Simulation summary

We ran GGA-PBEsol on trigonal MgN2Ti (P3m1) and found that its modulus of rigidity (Hill average) is 32.88 GPa, its polycrystalline Young's modulus (Hill) is 93.21 GPa, its elastic constant C11 is 311.8 GPa, its elastic constant C12 is 172.4 GPa and its elastic constant C13 is 78.78 GPa.

When monoclinic AgCuS3Sc2Te (Cm) (using the CuAgAl2S3Te cell parameters) is calculated with r²SCAN, the computed band gap Eg is 0.97 eV.

We ran TASK on triclinic C10H6F6N2O2 (P-1) (remark: doubtful) and found that its hole effective mass (harmonic mean over directions) is 7.998 m_e.

We ran r²SCAN on tetragonal Cl2I2K2Mg (I4/mmm) (pressure: 2 GPa) and found that its strong-absorption onset (α = 10 μm⁻¹) is 5.863 eV, its reflectivity R(λ = 589 nm) is 9.093 %, its index of refraction at 589 nm is 1.863, its extinction coefficient κ (λ = 589 nm) is 0.000, its index of refraction at 193 nm is 2.782 and its extinction coefficient κ (λ = 193 nm) is 0.381.

When rhombohedral zinc zirconate (ZnZrO3) (R3c) is calculated with rigid-ion Morse (force field), the elastic constant C44 is 111.5 GPa, the Voigt-Reuss-Hill Poisson ratio ν_VRH is 0.268, the polycrystalline P-wave velocity is 7.280 km/s, the vt (polycrystal) is 4.097 km/s and the Debye temperature (elastic) is 600.6 K.

When orthorhombic MgOZr3 (Cmcm) is calculated with r2SCAN+rVV10, the average volume per atom is 18.4 Å³ per atom.

When cubic hafnium monocarbide (HfC) (Fm-3m) (using the TiC cell parameters) is calculated with optB88-vdW, the D(E) averaged from about 0.2 eV below to about 0.2 eV above EF is 0.123 states/eV per atom.

We ran LDA on hcp nickel (P63/mmc) (-1% (10-10) biaxial strain) and found that its D(E) averaged from about 0.2 eV below to about 0.2 eV above EF is 1.932 states/eV per atom, its Fermi velocity averaged over the Fermi surface is 1.997 10⁵ m/s, its spin polarization near the Fermi level is -82.19 %, its maximum spin magnetic moment on a single atom is 0.612 μB, its strain energy is 2.957 meV atom⁻¹ and its average in-plane stress (tensile positive) is -4.349 GPa. In the lab, unstrained Ni (fcc, Fm-3m) shows an ordered moment of 0.6 μB (for Ni, 0 K, neutron diffraction).

We ran HSE on Mg2PbCl6 (P-31m) (-1.5% biaxial strain in the (0001) plane) (remark: doubtful) and found that its hole effective mass (harmonic mean over directions) is 0.828 m_e.

We ran HSE on La2Rh4Si4ON (P4/mmm) and found that its D(E) averaged from about 0.4 eV below to about 0.4 eV above EF is 0.263 states/eV per atom.

We ran GGA-PBEsol on rhombohedral Al2KO6Ta (R-3) and found that its electron band mass is 1.27 m_e.

When monoclinic Cu2F7Zn2 (C2/m) is calculated with GGA-PBEsol, the Cu-site bond length averaged over the 6 nearest neighbours is 2.154 Å.

When triclinic C12H10Cl2CdN2O4 (P-1) is calculated with SevenNet-l3i5+D3(BJ) (machine-learned potential) (remark: without LO-TO splitting), the highest-frequency Γ mode without LO–TO splitting is 3146 cm^-1.

We ran LDA on orthorhombic tantalum disilicide (TaSi2) (Pnma) (using the MoSi2 cell parameters) and found that its D(E) averaged from about 0.4 eV below to about 0.4 eV above EF is 0.483 states/eV per atom.

We ran TM on 4Hb-tantalum diselenide (-1.2% (10-10) biaxial strain) and found that its D(E) averaged from about 0.4 eV below to about 0.4 eV above EF is 0.542 states/eV per atom.

When tetragonal MgSb4Sn2Zn (I-4) is calculated with r2SCAN+rVV10, the computed direct gap Eg,dir is 0.465 eV.

When β-chromium(III) phosphate (opposite spins on successive (110) layers) is calculated with GGA-PBEsol, the average volume per atom is 10.2 Å³ per atom. As measured, CrPO4 (Imma) has a volume of 11.74 Å³/atom (diffraction).

When tetragonal CoNi5Pt2 (I4/mmm) (ε_[001] = -1.5%, uniaxial) is calculated with LDA, the total magnetic moment per atom is 0.66 μB/atom.

We ran MACE-MPA-0+D3(BJ) (machine-learned potential) on In2Si4O11 (P-1) and found that its average volume per atom is 14.9 Å³ per atom.

We ran r²SCAN on UCd2O5 (C2/c) (+1% biaxial strain in the (001) plane) (remark: without LO-TO splitting) and found that its highest-frequency Γ mode without LO–TO splitting is 714 cm^-1.

When cubic BiCrO3 (Pm-3m) is calculated with SevenNet-0 (machine-learned potential) (remark: not the ground state; without LO-TO splitting), the highest-frequency Γ mode without LO–TO splitting is 605 cm^-1.

When triclinic C8H14O6Se2 (P-1) is calculated with PBEsol+D3 (remark: doubtful), the hole effective mass (harmonic mean over directions) is 3.000 m_e.

We ran PET-OMat-S (machine-learned potential) on Mn2Fe5Pt (P4mm) and found that its bulk modulus B is 117 GPa.

When In4Al3P5As2 (R3m) is calculated with HSE, the computed direct gap Eg,dir is 1.756 eV.

When trigonal Co8MoTi2W (P3m1) (pressure: 3 GPa) is calculated with MACE-MPA-0 (machine-learned potential), the average volume per atom is 12.1 Å³ per atom.

We ran GGA-PBEsol on rhombohedral F6InNi (R-3) (opposite spins on successive (10-11) layers) and found that its total magnetic moment per atom is 0.00 μB/atom.

We ran GGA-PBEsol on monoclinic AsBa2BiZn (P21/m) (-1% (010) biaxial strain) and found that its strain energy is 1.227 meV atom⁻¹ and its average in-plane stress (tensile positive) is -0.516 GPa.

We ran GGA-PBEsol on rhombohedral Ni3V (R-3m) and found that its average volume per atom is 10.8 Å³ per atom. In experiments on Ni3V (I4/mmm), the volume is 11.14 Å³/atom (diffraction).

When orthorhombic BaGa2Ir (Cmcm) is calculated with LAK (remark: doubtful), the D(E) averaged from about 0.2 eV below to about 0.2 eV above EF is 0.452 states/eV per atom.

When monoclinic Co7RuTa4 (P2/m) (+1.2% (001) biaxial strain) is calculated with GGA-PBEsol, the D(E) averaged from about 0.4 eV below to about 0.4 eV above EF is 1.409 states/eV per atom, the spin polarization near the Fermi level is -9.68 %, the maximum spin magnetic moment on a single atom is 0.443 μB, the strain energy is 4.286 meV atom⁻¹ and the average in-plane stress (tensile positive) is 4.810 GPa.

When NaGaGeSe4 (I-4) is calculated with GAM, the average volume per atom is 29.7 Å³ per atom.

We ran WC on cubic Cr4InTe8 (F-43m) (up-up-down-down antiferromagnetic order) and found that its total magnetic moment per atom is 0.00 μB/atom.